{"compound": "paraelectric Nb2Bi2PbO9", "system": "external pressure of 16 GPa", "expt.": "Nb2Bi2PbO9 (I4/mmm) at ambient pressure: volume = 13.78 Å³/atom (diffraction)", "method": "PET-OMAD-S+D3(BJ) (machine-learned potential)", "volume [Å³ per atom]": 12}
{"compound": "ordered ZrSi0.25Ge0.75", "space_group": "#25", "method": "DFT-PBEsol", "volume [Å³ per atom]": 21}
{"compound": "VTaO4", "space_group": "#14", "method": "MACE-MPA-0 (machine-learned potential)", "volume [Å³ per atom]": 12}
{"compound": "NbScO4", "space_group": "#115", "system": "external pressure of 10 GPa", "method": "PET-OMAD-S (machine-learned potential)", "volume [Å³ per atom]": 10}
{"compound": "ZrSnS2Se2", "space_group": "#164", "method": "PET-OMat-S+D3(BJ) (machine-learned potential)", "volume [Å³ per atom]": 23}
{"compound": "FeCuC", "space_group": "#43", "method": "DFT-PBE", "volume [Å³ per atom]": 9}
{"compound": "zinc-blende Sn0.5Ge0.5", "method": "DFT-PBE", "volume [Å³ per atom]": 30}
{"compound": "theta-CuAl2", "space_group": "#140", "system": "external pressure of 3 GPa", "expt.": "CuAl2 (I4/mcm) at ambient pressure: volume = 14.96 Å³/atom (diffraction)", "method": "EAM (force field)", "volume [Å³ per atom]": 14}
{"compound": "CuNaO", "space_group": "#139", "system": "uniaxial strain ∥ [100]: +1.5%", "expt.": "unstrained CuNaO (I4/mmm): volume = 15.27 Å³/atom (diffraction)", "method": "CHGNet 0.3.0+D3(BJ) (machine-learned potential)", "volume [Å³ per atom]": 15}
{"compound": "ordered In0.5Ga0.5S", "space_group": "#187", "system": "+0.75% equibiaxial strain in (0001)", "method": "DFT (LDA)", "volume [Å³ per atom]": 23}
{"compound": "Eu2SmPt7Sb4", "space_group": "C2/m", "method": "PBE+U", "volume [Å³ per atom]": 22}
{"compound": "Na4SiO4", "space_group": "#2", "system": "uniaxial strain ∥ [010]: -1%", "expt.": "unstrained Na4SiO4 (P-1): volume = 12.71 Å³/atom (diffraction)", "method": "DFT-PBE", "volume [Å³ per atom]": 13}
{"compound": "wurtzite CdSe", "space_group": "P63mc", "system": "+3% uniaxial strain along [11-20]", "expt.": "unstrained CdSe (P63mc): volume = 28.05 Å³/atom (diffraction)", "method": "DFT-PBE", "volume [Å³ per atom]": 30}
{"compound": "Ti5Hf2N7", "space_group": "#71", "system": "-3.6% equibiaxial strain in (001)", "method": "GFN1-xTB (tight binding)", "volume [Å³ per atom]": 9}
{"compound": "hexagonal GaN", "system": "+1.2% equibiaxial strain in (0001)", "expt.": "unstrained GaN (P63mc): volume = 11.52 Å³/atom (diffraction)", "method": "SevenNet-0 (machine-learned potential)", "volume [Å³ per atom]": 12}
{"compound": "NiTaSi", "space_group": "#216", "method": "DFT-PBE", "volume [Å³ per atom]": 15}
{"compound": "ordered Al0.5Ga0.5P", "space_group": "#115", "method": "PBE+D3(BJ)", "volume [Å³ per atom]": 20}
{"compound": "ZnCd5O6", "space_group": "#187", "method": "optB88-vdW", "volume [Å³ per atom]": 15}
{"compound": "Cd3Ga2SnO8", "space_group": "Cm", "method": "DFT (LDA)", "volume [Å³ per atom]": 12}
{"compound": "Sc2In3AlN6", "space_group": "Amm2", "method": "DFT-r2SCAN", "volume [Å³ per atom]": 12}
{"compound": "Zn9Au4V", "space_group": "#12", "method": "DFT-PBE", "volume [Å³ per atom]": 16}
{"compound": "BiNbO4", "space_group": "Cmmm", "system": "at 8 GPa", "expt.": "BiNbO4 (P-1) at ambient pressure: volume = 13.55 Å³/atom (diffraction)", "method": "MACE-MPA-0+D3(BJ) (machine-learned potential)", "volume [Å³ per atom]": 14}
{"compound": "LaYLu2O6", "space_group": "P4/mmm", "method": "DFT-r2SCAN", "volume [Å³ per atom]": 15}
{"compound": "Zn3Hf", "space_group": "#139", "method": "DFT-r2SCAN", "volume [Å³ per atom]": 16}